| formula | symmetry | functional | remark | result | measured |
|---|---|---|---|---|---|
| Na2K2SSe | P4mm | HSE06 hybrid DFT | - | formation energy -1.0 eV per atom | - |
| GaAgS₂ | R3m | GGA-PBEsol | without LO-TO splitting | ω_max(Γ) 370 cm^-1 | GaAgS2 (I-42d): highest zone-centre phonon 368.3 cm⁻¹ (E(TO) mode) |